When unstrained Ni2SiO4 (Fd-3m) is measured, the highest zone-centre phonon is 848 cm⁻¹ (Raman).
Q: What does rigid-ion Morse (force field) give for Ni2SiO4 spinel (under biaxial strain of -1.5% in the (111) plane) (remark: without LO-TO splitting)?
A: The highest zone-center phonon is 915 cm-1.

Q: What does PBEsol give for WAlC2 [P3m1, trigonal] (remark: without LO-TO splitting)?
A: The highest zone-center phonon is 787 cm-1.

Q: What does PET-OMAD-S (machine-learned potential) give for SrScIn [P4/nmm, tetragonal] (remark: without LO-TO splitting)?
A: The highest zone-center phonon is 185 cm-1.

Task: estimate the PBEsol result for CuAgHgSnSe2Te2 [C2, monoclinic] (under biaxial strain of +1.6% in the (010) plane) (remark: without LO-TO splitting).
Answer: highest zone-center phonon 197 cm-1

Q: What does PET-OMat-S (machine-learned potential) give for Zr5Co [P4/mmm, tetragonal] (+1.5% shear, axes [100] and [001]) (remark: without LO-TO splitting)?
A: The highest zone-center phonon is 189 cm-1.

Q: What does PBEsol give for TiIrCu4 [F-43m, cubic] (remark: without LO-TO splitting)?
A: The highest zone-center phonon is 406 cm-1.

Task: estimate the PBEsol result for RbAgS [P4/nmm, tetragonal] (remark: without LO-TO splitting).
Answer: highest zone-center phonon 221 cm-1

Task: estimate the PET-OMat-S (machine-learned potential) result for Na3Sr3P2Sb [P-62m, hexagonal] (remark: without LO-TO splitting).
Answer: highest zone-center phonon 209 cm-1

Task: estimate the SOGGA11 result for MgNi [P4/mmm, tetragonal] (remark: without LO-TO splitting).
Answer: highest zone-center phonon 258 cm-1

Q: What does PBEsol give for Hg3NCl3 [Pm, monoclinic] (remark: without LO-TO splitting)?
A: The highest zone-center phonon is 538 cm-1.

Q: What does PBEsol give for ordered Sr0.5Ca0.5Ir2Ge2 [Cmmm, orthorhombic] (under biaxial strain of +1.5% in the (001) plane) (remark: without LO-TO splitting)?
A: The highest zone-center phonon is 255 cm-1.

Task: estimate the PBEsol result for scheelite HfGeO4 (under biaxial strain of +1.2% in the (001) plane) (remark: without LO-TO splitting).
Answer: highest zone-center phonon 751 cm-1

Task: estimate the PET-OMat-S (machine-learned potential) result for Mo2IrRh [Cmmm, orthorhombic] (remark: without LO-TO splitting).
Answer: highest zone-center phonon 213 cm-1

Q: What does r2SCAN+D3(BJ) give for CH4 [I-43m, cubic] (at 0.5 gigapascals) (remark: without LO-TO splitting)?
A: The highest zone-center phonon is 3160 cm-1.

Task: estimate the rev-vdW-DF2 result for Hf2Ge [I4/mcm, tetragonal] (remark: without LO-TO splitting).
Answer: highest zone-center phonon 249 cm-1

Q: What does rev-vdW-DF2 give for Ca2AgIn [P4/mmm] (remark: without LO-TO splitting)?
A: The highest zone-center phonon is 171 cm-1.

Q: What does MACE-MPA-0 (machine-learned potential) give for Al4NPSb2 [Pm] (remark: without LO-TO splitting)?
A: The highest zone-center phonon is 582 cm-1.

Task: estimate the r2SCAN result for InGa3P2As2 [P-4m2] (remark: without LO-TO splitting).
Answer: highest zone-center phonon 356 cm-1

Q: What does SevenNet-l3i5 (machine-learned potential) give for SrAg5Cd [I-4m2, tetragonal] (remark: without LO-TO splitting)?
A: The highest zone-center phonon is 168 cm-1.

Q: What does PET-OMat-S (machine-learned potential) give for Hg2Mg4SeTe5 [P3m1, trigonal] (under uniaxial strain of +1.6% in the [11-20] direction, other dimensions fixed) (remark: without LO-TO splitting)?
A: The highest zone-center phonon is 280 cm-1.

Q: What does r2SCAN give for SeO2 [P2_12_12_1, orthorhombic] (remark: without LO-TO splitting)?
A: The highest zone-center phonon is 962 cm-1.

Task: estimate the PBEsol result for YCrF6 [R-3, rhombohedral] (under biaxial strain of -3% in the (0001) plane) (remark: without LO-TO splitting).
Answer: highest zone-center phonon 628 cm-1

Q: What does HSE06 give for Rh5Pt [P4/mmm, tetragonal] (remark: without LO-TO splitting)?
A: The highest zone-center phonon is 230 cm-1.

Q: What does PET-MAD-S 1.6 (machine-learned potential) give for ordered K0.5Na0.5AgSe [P-3m1, trigonal] (remark: without LO-TO splitting)?
A: The highest zone-center phonon is 172 cm-1.

Q: What does PET-OMat-S (machine-learned potential) give for Mg2La3In [Cmmm, orthorhombic] (remark: without LO-TO splitting)?
A: The highest zone-center phonon is 189 cm-1.

Task: estimate the PET-OMAD-S+D3(BJ) (machine-learned potential) result for Hf2SnSSe5 [P3m1, trigonal] (under uniaxial strain of +2.4% in the [11-20] direction, other dimensions fixed) (remark: without LO-TO splitting).
Answer: highest zone-center phonon 287 cm-1

In the lab, unstrained VS2 (P-3m1) shows a highest zone-centre phonon of 390 cm⁻¹ (powder, 5 K, far-infrared absorption in a CsI pellet).
Q: What does r2SCAN give for VS2 [Pa-3, cubic] (in the MnS2 lattice) (remark: without LO-TO splitting)?
A: The highest zone-center phonon is 476 cm-1.

Experiment gives CaO (Fm-3m) at ambient pressure a highest zone-centre phonon of 295 cm⁻¹ (infrared dielectric response).
Task: estimate the r2SCAN result for B1 CaO (at 4 gigapascals) (remark: without LO-TO splitting).
Answer: highest zone-center phonon 307 cm-1

Q: What does SOGGA11 give for Cu2ZrBi2 [P-3m1, trigonal] (remark: doubtful: it relaxed to a cell whose proportions differ from the given one's by over 8%; without LO-TO splitting)?
A: The highest zone-center phonon is 196 cm-1.

Q: What does PET-OMat-S+D3(BJ) (machine-learned potential) give for Cd3ZnSTe3 [R3m] (-1.5% biaxial strain in the (11-20) plane) (remark: without LO-TO splitting)?
A: The highest zone-center phonon is 274 cm-1.

Task: estimate the PBEsol result for MgAu2Sn [P4/mmm, tetragonal] (remark: without LO-TO splitting).
Answer: highest zone-center phonon 212 cm-1

Task: estimate the LDA result for ordered AlP0.5As0.25Sb0.25 [P-42m, tetragonal] (remark: without LO-TO splitting).
Answer: highest zone-center phonon 403 cm-1